Benchmark for Ba4Sm2Cu2O9 (P-4n2)

### Volume
| source | value | notes |
|---|---|---|
| r2SCAN | 16.09 Å³/atom | calculated |
| r2SCAN+U | 16.09 Å³/atom | calculated |
| expt. | 16.50 Å³/atom | diffraction |